PBE+D3(BJ) run on ε-indium(II) selenide, free-standing 2D crystal, 1 layer finished: ionization energy = 5.99 eV
PET-OMat-S (machine-learned potential) run on TaMo3N4 (P-6m2) finished: energy of formation = -0.66 eV/atom
LDA run on molybdenum(IV) selenide, vanadium dopant on a molybdenum site in a sheet, 14.3% V finished: work function = 5.47 eV
PBEsol run on cubic ordered Hf0.25Zr0.75N (Pm-3m), oxygen dopant on a nitrogen site (next to 6 Zr), 1 in 16 finished: substitution energy = -1.41 eV
PBE run on GdYSb2 (R-3m), Zr substituting for Gd, 1 in 7 (remark: doubtful) finished: substitution energy = 1.13 eV
r2SCAN run on SrSi2 (P4132), (001) surface, 9.7 Å film finished: mean distance to the nearest neighbour = 2.640 Å, distance between the film's outermost nuclei = 8.550 Å, shortest distance between two atoms = 2.347 Å
PBE+D3(BJ) run on HfSn2S6 (C2/m) finished: energy of formation = -0.88 eV/atom
revPBE+D3(BJ) run on trigonal ordered Mg0.5Zn0.5O (P3m1), neutral vacancy on the oxygen sublattice (next to 4 Zn), 32-atom cell finished: computed widest gap near the Fermi level = 1.976 eV, computed gap between filled and empty levels = 1.976 eV; vs experiment: Mg0.5Zn0.5O (alloy): band gap = 4.5 eV (film, metastable solid solution)
PET-OMat-S (machine-learned potential) run on orthorhombic ordered Hf0.5Ti0.5Si(010) surface (Pmc21), 10.2 Å film finished: surface energy = 2.24 J/m2
PBEsol run on β-zirconium monosilicide(110) surface, 3.5 Å film finished: mean distance to the nearest neighbour = 2.544 Å, distance between the film's outermost nuclei = 2.009 Å, shortest distance between two atoms = 2.450 Å
PBEsol run on trigonal V2Nb2TaN5 (P3m1) finished: lattice constant a = 2.859 Å, lattice constant c = 13.84 Å
PBE run on tetragonal moly disilicide(001) surface, 3.9 Å film finished: density of states within about 0.2 eV of the Fermi level = 1.133 states/eV per atom
HSE06@PBE run on trigonal Ge2Sb2S5 (P-3m1), free-standing 2D crystal, 1 layer finished: computed band gap = 0.97 eV
PBE run on K2Sb2HfS6 (P-3), (10-10) surface, 17.6 Å film finished: electron affinity = 2.42 eV
LDA run on trigonal ordered SbCl1.5I1.5 (P31m) finished: hole mass (harmonic mean over directions) = 1.135 m_e
PBEsol run on GeSSe, phosphorus dopant on a sulfur site in a sheet, 1 in 12 finished: lattice constant a = 3.467 Å, height between the outermost atoms = 3.015 Å, mean distance from the doped site to its 3 nearest neighbours = 2.399 Å, change in area per atom = -0.893 %
PBEsol run on VTaC2 (P4/mmm) finished: density of states within about 0.4 eV of the Fermi level = 0.504 states/eV per atom
PBE run on trigonal SnMo2TaSe4S4 (P3m1) finished: density of states within about 0.4 eV of the Fermi level = 0.322 states/eV per atom
PBEsol run on orthorhombic ZnCd3Te2Se2 (Cmm2) finished: bulk modulus = 49 GPa
HSE06@PBE run on Ca3SSe2 (P-6m2), (11-20) surface, 10.2 Å film finished: electron affinity = 2.09 eV
revPBE+D3(BJ) run on CuPt-ordered Ga0.5Al0.5As(11-20) surface (R3m), 12.1 Å film finished: ionization energy = 5.07 eV
rev-vdW-DF2 run on ZrHf3Se5S3, free-standing 2D crystal finished: energy of formation = -1.46 eV/atom
PBE run on tetragonal Ru2LaP2 (I4/mmm), antimony dopant on a phosphorus site, 1 in 10 finished: density of states within about 0.4 eV of the Fermi level = 0.500 states/eV per atom
r2SCAN run on CaRuO3 (Pnma), (100) surface, 11.1 Å film finished: surface energy = 1.43 J/m2
PBEsol run on cubic CoMoSi (F-43m), neutral interstitial hydrogen atom, 24-atom cell, from the pure elements (remark: doubtful: it includes the strain energy of another functional's geometry) finished: defect formation energy = 0.55 eV
HSE06 run on monoclinic GeSi2N4 (P21/m) finished: computed widest gap near the Fermi level = 5.141 eV, computed gap between filled and empty levels = 5.141 eV
PBEsol run on rhombohedral Al2YLaO6 (R32) finished: mean electron mass = 1.22 m_e
PBE run on LiCuH2 (I-42d), (110) surface, 7.5 Å film finished: distance between the film's outermost nuclei = 6.494 Å, shortest distance between two atoms = 1.598 Å
r2SCAN run on MoNbS4, free-standing 2D crystal finished: density of states within about 0.4 eV of the Fermi level = 0.424 states/eV per atom
PBE0@PBE run on α-PbO (P4/nmm), sheet, 5 layers finished: ionization energy = 5.15 eV
HSE06@PBE run on zinc-blende gallium mononitride(110) surface, 11.1 Å film finished: ionization energy = 6.63 eV; vs experiment: GaN (P63mc): ionisation energy = 7.5 eV (p-type; sum of electron affinity and band gap)
PBEsol+D3(BJ) run on fcc calcium metal finished: volume = 38.2 Å³/atom; vs experiment: volume = 43.34 Å³/atom (diffraction)